At the DFT-r2SCAN level, Ti<sub>2</sub>TaGe<sub>3</sub> (Cmmm, no. 65) shows a ρ<sub>calc</sub> of 8.437 g/cm³, a mean nearest-neighbor separation of 2.612 angstrom, a lattice parameter along the a axis of 4.727 angstrom, a b-axis lattice constant of 10.99 angstrom, a c lattice constant of 3.747 angstrom and an average of the 12 shortest interatomic distances from the Ge site of 2.876 angstrom.

According to DFT-PBEsol, In<sub>5</sub>BP<sub>6</sub> (C2/m, no. 12) has a ρ<sub>calc</sub> of 5.555 g/cm³, a mean nearest-neighbor separation of 2.450 angstrom, a lattice parameter along the a axis of 19.33 angstrom, a b-axis lattice constant of 3.776 angstrom, a c lattice constant of 6.690 angstrom and a conventional unit-cell parameter β of 109.4 deg.

At the DFT-PBEsol level, Sr2Fe2OSe2F2 (I4/mmm) (spins alternating (101) planes) shows a ρ<sub>calc</sub> of 5.632 g/cm³ and a mean nearest-neighbor separation of 2.348 angstrom.

According to DFT-r2SCAN, L12 Pd3Sn (Pm-3m) has a ρ<sub>calc</sub> of 11.30 g/cm³, a mean nearest-neighbor separation of 2.834 angstrom, a lattice parameter along the a axis of 4.007 angstrom and an average of the 12 shortest interatomic distances from the Pd site of 2.834 angstrom. When it is measured, a = 3.975 Å.

At the DFT-HSE06 level, PbCd<sub>2</sub>S<sub>3</sub> (P3m1, no. 156) shows a ρ<sub>calc</sub> of 5.123 g/cm³, a mean nearest-neighbor separation of 2.595 angstrom, a lattice parameter along the a axis of 4.215 angstrom, a c lattice constant of 22.25 angstrom and an average S-site bond length (first coordination sphere) of 2.619 angstrom.

According to DFT-r2SCAN, Mn<sub>5</sub>Pt<sub>4</sub>Au (P4/mmm, no. 123) (AFM stacking of FM (100) layers) has a ρ<sub>calc</sub> of 13.76 g/cm³ and a mean nearest-neighbor separation of 2.708 angstrom.

According to DFT-PBEsol, In<sub>2</sub>AlP<sub>3</sub> (Cm, no. 8) has a ρ<sub>calc</sub> of 4.098 g/cm³, a mean nearest-neighbor separation of 2.451 angstrom, a lattice parameter along the a axis of 15.03 angstrom, a b-axis lattice constant of 4.051 angstrom, a c lattice constant of 9.670 angstrom and a conventional unit-cell parameter β of 105.7 deg.

According to DFT-r2SCAN, Sn<sub>7</sub>Si<sub>2</sub>C<sub>3</sub> (Cm, no. 8) has a ρ<sub>calc</sub> of 5.733 g/cm³, a mean nearest-neighbor separation of 2.321 angstrom, a lattice parameter along the a axis of 13.18 angstrom, a b-axis lattice constant of 3.923 angstrom, a c lattice constant of 11.43 angstrom and a conventional unit-cell parameter β of 115.2 deg.

According to HSE06+D3, C<sub>2</sub>CdN<sub>2</sub> (P4<sub>2</sub>/mnm, no. 136) has a ρ<sub>calc</sub> of 2.834 g/cm³, a mean nearest-neighbor separation of 1.367 angstrom, a lattice parameter along the a axis of 7.118 angstrom, a c lattice constant of 3.803 angstrom and an average of the 2 shortest interatomic distances from the Cd site of 2.192 angstrom. Experimentally, C2CdN2 (Pn-3m) has a density of 2.2 g/cm³ (298 K).

According to DFT-HSE06, Rb<sub>3</sub>FeO<sub>4</sub> (I4/mmm, no. 139) has a ρ<sub>calc</sub> of 3.853 g/cm³, a mean nearest-neighbor separation of 2.219 angstrom, a lattice parameter along the a axis of 6.470 angstrom, a c lattice constant of 7.746 angstrom and an average Rb-site bond length (first coordination sphere) of 2.993 angstrom.

At the DFT-r2SCAN level, Fr4CuBr3 (Cmmm) shows a ρ<sub>calc</sub> of 4.767 g/cm³, a mean nearest-neighbor separation of 3.724 angstrom, a lattice parameter along the a axis of 10.60 angstrom, a b-axis lattice constant of 14.92 angstrom, a c lattice constant of 5.266 angstrom and an average of the 6 shortest interatomic distances from the Cu site of 3.736 angstrom.

According to DFT-r2SCAN, Fe<sub>3</sub>PtPdNi<sub>7</sub> (Fmmm, no. 69) (Fmmm ordering, 80% unlike pairs) has a ρ<sub>calc</sub> of 10.37 g/cm³, a mean nearest-neighbor separation of 2.514 angstrom, a lattice parameter along the a axis of 7.205 angstrom, a b-axis lattice constant of 7.227 angstrom and a c lattice constant of 21.64 angstrom.

At the rev-vdW-DF2 level, SnS (Pmn2<sub>1</sub>, no. 31) shows a ρ<sub>calc</sub> of 5.027 g/cm³, a mean nearest-neighbor separation of 2.765 angstrom, a lattice parameter along the a axis of 4.119 angstrom, a b-axis lattice constant of 5.868 angstrom, a c lattice constant of 4.121 angstrom and a shortest Sn nearest-neighbor distance of 2.765 angstrom. In the lab, SnS (orthorhombic, Pnma) shows a density of 5.08 g/cm³.

At the DFT-r2SCAN level, KHSO<sub>3</sub> (P-1, no. 2) shows a ρ<sub>calc</sub> of 2.473 g/cm³, a mean nearest-neighbor separation of 1.542 angstrom, a lattice parameter along the a axis of 4.819 angstrom, a b-axis lattice constant of 5.655 angstrom, a c lattice constant of 6.504 angstrom and an average of the 3 shortest interatomic distances from the S site of 1.550 angstrom.

According to DFT-r2SCAN, Ta<sub>2</sub>Ag<sub>9</sub>Ni (I4/mmm, no. 139) (I4/mmm ordering, 67% unlike pairs) has a ρ<sub>calc</sub> of 11.25 g/cm³, a mean nearest-neighbor separation of 2.848 angstrom, a lattice parameter along the a axis of 5.865 angstrom and a c lattice constant of 23.88 angstrom.

At the r2SCAN+rVV10 level, RbInBiH (P3m1, no. 156) shows a ρ<sub>calc</sub> of 5.631 g/cm³, a mean nearest-neighbor separation of 2.353 angstrom, a lattice parameter along the a axis of 4.732 angstrom, a c lattice constant of 6.238 angstrom and an average of the 3 shortest interatomic distances from the Rb site of 2.833 angstrom.